[HSEsol] Cd16Se31TeZn16 in No. 44: computed energy gap = 1.7 eV
[DD-RSH-CAM with spin-orbit coupling] LuVO4 (lutetium orthovanadate) in No. 63: computed energy gap = 6.7 eV; vs experimental value: LuVO4 (I41/amd): optical gap 3.76 eV (at an unstated temperature, by optical absorption, on a single crystal)